Calculated properties

Sr2Pd2Ga (space group Fdd2) was studied in r2SCAN, where its atomic volume equals 24.3 Å3/atom.
Within PBEsol, HfO$_2$ (space group Pmn2$_1$) is found to have an atomic volume of 11.0 Å3/atom. Experimentally, HfO2 (P21/c) has a volume of 11.53 Å³/atom (diffraction).
MoWSiGe3 (space group Cm) (2 + 2 superlattice) was studied in PET-MAD-S 1.6 (machine-learned potential), where its atomic volume equals 14.6 Å3/atom.
Ni$_3$Co$_3$Ir$_2$ (space group Pmm2) (1 + 1 superlattice) was studied in SevenNet-0 (machine-learned potential), where its atomic volume equals 11.8 Å3/atom.
Sc4AuAg2Cd (space group R-3m) was studied in HSE06, where its atomic volume equals 20.5 Å3/atom.
Within r2SCAN, MgNbFe2 (space group Fm-3m) (remark: doubtful) is found to have an atomic volume of 15.2 Å3/atom.
Within PBEsol, rocksalt PbSe (space group Fm$\bar{3}$m) is found to have an atomic volume of 28.4 Å3/atom. In experiments on PbSe (Fm-3m), the volume is 28.45 Å³/atom (120 K, diffraction).
Within HSE12, CuLiSr$_2$P$_2$ (space group Pmm2) (2 + 2 superlattice) is found to have an atomic volume of 21.6 Å3/atom.
V$_4$C$_2$SnGe (space group P$\bar{3}$m1) (2 + 2 superlattice) was studied in PET-MAD-S 1.6 (machine-learned potential), where its atomic volume equals 12.5 Å3/atom.
Within PET-OMAD-S (machine-learned potential), AlLaTeSe (space group Pm) (3 + 3 superlattice) is found to have an atomic volume of 26.5 Å3/atom.
Within r2SCAN, Ga$_3$InPNAs$_2$ (space group Pmm2) (1 + 1 superlattice) is found to have an atomic volume of 20.0 Å3/atom.
Within r2SCAN, Hf2NiCu3AlGa (space group P3m1) (2 + 2 superlattice) is found to have an atomic volume of 14.7 Å3/atom.
Within PBEsol, TiCo2Pt (space group P4/mmm) is found to have an atomic volume of 12.4 Å3/atom.
PdPtZn2O4 (space group R-3m) (2 + 2 superlattice) was studied in r2SCAN, where its atomic volume equals 11.5 Å3/atom.
Within TM, PtNb (space group Pmma) is found to have an atomic volume of 16.0 Å3/atom.
Within HSE06, V$_4$TaZr (space group Pmma) (2 + 2 superlattice) is found to have an atomic volume of 15.6 Å3/atom.